| crystal | space group | expt. | method | remark | result |
|---|---|---|---|---|---|
| Zr5VN6 | P-3m1 | - | DFT (PBEsol) | not the ground state; doubtful | elastic constant C33 439.8 GPa; elastic constant C44 197.1 GPa; Poisson's ratio (Voigt–Reuss–Hill average) 0.262; speed of sound (longitudinal, polycrystalline) 8.129 km s⁻¹; transverse sound velocity v_t of the polycrystalline aggregate 4.615 km s⁻¹; θ_D from elastic constants 682.1 K |
| cubic Pd₃Rh | Pm3̄m, #221 | - | MACE-MPA-0 (machine-learned potential) | - | average volume per atom 15 A^3/atom |
| tetragonal BaCaMo₂N₂ | P4̄m2, #115 | - | DFT (PBEsol) | - | elastic constant C33 152.0 GPa; elastic constant C44 34.85 GPa; direction-averaged Drude plasma frequency 3.804 eV; ab-plane unscreened plasma frequency 4.367 eV; ⟨ρλ⟩ (orientational average) 18.18 10⁻¹⁶ Ω m²; (ρλ)_ab 13.60 10⁻¹⁶ Ω m² |
| MgYRh4 | F-43m | - | HSE12+SOC | - | calculated band gap E_g 0.0 eV |
| triclinic Au₂In₅Sn₃ | P1, #1 | - | HISS | - | calculated band gap E_g 0.0 eV |
| hexagonal CsVI₃ | P6₃/mmc, #194 | - | hybrid DFT (HSE06) | not the ground state | magnetic moment 0.6 μ_B/atom |
| hexagonal Hf₄SeS | P6̄m2, #187 | - | DFT (PBEsol) | - | D(E) averaged from about 0.2 eV below to about 0.2 eV above E_F 0.449 states/eV per atom; Hill shear modulus 77.94 GPa; E_VRH 196.0 GPa; elastic constant C11 202.6 GPa; elastic constant C12 83.25 GPa; elastic constant C13 93.81 GPa |
| orthorhombic Sc₂AgGa₃ | Pmm2, #25 | - | PET-OMat-S (machine-learned potential) | - | Hill shear modulus 49.18 GPa; E_VRH 123.1 GPa; Poisson's ratio (Voigt–Reuss–Hill average) 0.252; speed of sound (longitudinal, polycrystalline) 4.927 km s⁻¹; transverse sound velocity v_t of the polycrystalline aggregate 2.838 km s⁻¹; θ_D from elastic constants 355.1 K |
| cubic zinc selenide | Fm3̄m, #225 | ZnSe (F-43m): longitudinal speed of sound 4.58 km/s, transverse speed of sound 2.46 km/s, Debye temperature 278.5 K (from elastic constants, ultrasonic elastic constants at low temperature) | DFT (PBEsol) | - | speed of sound (longitudinal, polycrystalline) 4.532 km s⁻¹; transverse sound velocity v_t of the polycrystalline aggregate 2.414 km s⁻¹; θ_D from elastic constants 305.0 K |
| L12 Pt₃Pb | - | - | hybrid DFT (HSE06) | - | ΔH_f -0.3 eV per atom |
| orthorhombic MgZnSe₂ | Pmc2₁, #26 | - | hybrid DFT (HSE06) | - | ΔH_f -1.1 eV per atom |
| tetragonal titanium ditelluride | I4/mmm, #139 | - | r2SCAN+rVV10 | - | magnetic moment 0.5 μ_B/atom |